Computed values

According to DFT-r2SCAN, Zr3SiC2 (space group No. 194) has an average volume per atom of 15.2 Å3/atom.
According to DFT-r2SCAN, Sc2SbO (space group No. 59) has an average volume per atom of 18.0 Å3/atom.
At the DFT-r2SCAN level, PtTi3C2 (space group No. 194) shows an average volume per atom of 12.1 Å3/atom.
According to DFT-r2SCAN, Zr3N2 (space group No. 167) has an average volume per atom of 14.5 Å3/atom.
According to r2SCAN+rVV10, TlZrTe2 (space group P-3m1) has an average volume per atom of 30.3 Å3/atom.
According to DFT-r2SCAN, Nb2Bi4O11 (space group No. 2) has an average volume per atom of 14.6 Å3/atom.
As measured, Co2Sc (Fd-3m) has a volume of 13.63 Å³/atom (diffraction). According to DFT-r2SCAN, Co2Sc (space group No. 227) has an average volume per atom of 13.6 Å3/atom.
According to r2SCANh, CaSn7Nb8O28 (space group C2) has an average volume per atom of 14.1 Å3/atom.
At the r2SCAN+rVV10 level, Zr6CoCl15 (space group No. 229) shows an average volume per atom of 23.9 Å3/atom.
Experiment gives Pd2MgTb2 (P4/mbm) a volume of 22.13 Å³/atom (diffraction). According to BEEF-vdW, Pd2MgTb2 (space group No. 127) has an average volume per atom of 23.0 Å3/atom.
According to DFT-r2SCAN, Nb8AgCa7F48 (space group No. 2) has an average volume per atom of 18.8 Å3/atom.
At the r2SCANh level, BeHg4Se5 (space group No. 82) shows an average volume per atom of 26.2 Å3/atom.
According to DFT-r2SCAN, NbInF6 (space group No. 148) has an average volume per atom of 19.1 Å3/atom.
At the r2SCAN+rVV10 level, Bi2La4O (space group No. 107) (non-spin-polarized) shows an average volume per atom of 29.6 Å3/atom.
According to r2SCAN+rVV10, Cs2PbBi2 (space group Ibam) has an average volume per atom of 50.2 Å3/atom.
At the DFT-r2SCAN level, Ga3Zr6Hf4Sb3 (space group No. 189) shows an average volume per atom of 21.0 Å3/atom.